First-principles data

| Crystal | Space group | Case | measured | Theory | Volume [Å³/atom] |
|---|---|---|---|---|---|
| PdCoAuIn | Pmmm, no. 47 | - | - | PBEsol | 15.4 |
| CsICl6 | R-3, no. 148 | under biaxial strain of -4.5% in the (0001) plane | - | r2SCAN | 29.1 |
| YGe3 | Cmcm, no. 63 | pressurized to 2 GPa | - | r²SCAN+D3(BJ)-ATM | 19.9 |
| Y3InN2 | P6_3/mmc, no. 194 | pressurized to 8 GPa | - | PBEsol | 17.3 |
| K2CdSnCl6 | R3, no. 146 | - | - | r2SCAN | 29.6 |
| FeRuPt4Ni4 | P4mm, no. 99 | under biaxial strain of -0.75% in the (110) plane | - | MACE-MPA-0 (machine-learned potential) | 13.3 |
| HfAuGa | P-62m, no. 189 | - | - | MACE-MPA-0 (machine-learned potential) | 18.2 |
| In2MnZnF6 | Fm-3m, no. 225 | -2% uniaxial deformation along [110] | - | PBEsol | 14.3 |
| C5H12N2S | P2_1/c, no. 14 | - | volume = 9.82 Å³/atom (293 K, diffraction) | HSE06+D3(BJ) | 8.9 |
| Pd4AuCuSn2 | Pmmm | -4.5% biaxial strain in the (001) plane | - | SOGGA11 | 16.2 |
| Ge4SnSe2Te3 | R-3m | - | - | r2SCAN | 25.8 |
| AuGaSe2 | P4_2/m, no. 84 | - | - | HSE06 | 33.9 |